| crystal | symmetry | case | method | remark | result | lab value |
|---|---|---|---|---|---|---|
| Fe₃TlCd₂ | P4/mmm | - | DFT-PBEsol | - | magnetization M 1.30 Bohr magnetons per atom | - |
| Li₂NbF₆ | P3̄1m | - | DFT-PBEsol | - | mean atomic volume 10.8 Å³ per atom | volume = 10.95 Å³/atom (diffraction) |
| Y₃BiO₆ | R3̄ | - | r2SCAN+rVV10 | - | computed energy band gap 3.11 eV | - |
| Gd₂MnIr₄As₃ | P4̄m2 | - | DFT-r2SCAN | - | min. optical phonon freq. at Γ (imag. as negative) 56.06 cm^-1 | - |
| Fe₃Cu₂ | P3̄m1 | - | DFT (LDA) | - | magnetization M 1.61 Bohr magnetons per atom | - |
| Cd₃BN₃ | P4/mmm | - | DFT-r2SCAN | without LO-TO splitting | highest Γ-point phonon frequency 1701 cm^-1 | - |
| Hg3ZnSe4 | Amm2 | +1.5% biaxial strain in the (100) plane | DFT-r2SCAN | - | strain energy 3.108 meV/atom; avg. in-plane stress (+ = tension) 1.228 GPa | - |
| ordered Hf₀.₅Zr₀.₅Fe₂ | F4̄3m | uniaxial strain ε = -1% along [001] | DFT-PBEsol | - | mass density 10.03 g/cm³; average nearest-neighbor distance 2.562 Å; distance from hafnium to the closest atom in its first coordination shell 2.835 Å; longest Hf–neighbour distance in the first coordination sphere 2.982 Å; mean transverse strain ε_trans 0.357 % | - |
| Ru₂IrCo₃Ni₂ | Pmmm | - | DFT-PBEsol | - | longest Ni–neighbour distance in the first coordination sphere 2.584 Å | - |
| Ti₃ZrBi₂P₂ | P6̄m2 | at 5 gigapascals | DFT-HSE06 | - | mean atomic volume 18.5 Å³ per atom | - |
| Ag₅Al₄ | P6₃/mcm | - | DFT-PBEsol | - | mean atomic volume 16.3 Å³ per atom | - |
| C15H7Cl2N4O2 | P21/c | at 2 GPa | r2SCAN+D4 | - | hole conductivity effective mass (directional harmonic mean) 0.837 mₑ | - |
| LaPtNiIn₂ | P4/nmm | - | PET-OMat-S (machine-learned potential) | without LO-TO splitting | highest Γ-point phonon frequency 213 cm^-1 | - |
| Y2PdCu3Ga4 | P-4m2 | - | PET-OMat-S (machine-learned potential) | - | mean atomic volume 17.5 Å³ per atom | - |
| ordered GaSe₀.₅S₀.₅ | P2₁/m | - | r2SCAN+D3(BJ) | - | computed energy band gap 1.69 eV | - |
| SmIr3B | Pm-3m | - | DFT-r2SCAN | - | single-crystal elastic constant C44 74.11 GPa; maximum site-projected spin moment 5.047 μ_B; Poisson's ratio ν_H in the Hill approximation 0.308; speed of sound (longitudinal, polycrystalline) 4.672 km s⁻¹; transverse sound velocity v_t of the polycrystalline aggregate 2.460 km s⁻¹; Debye temperature from elastic constants 330.4 K | - |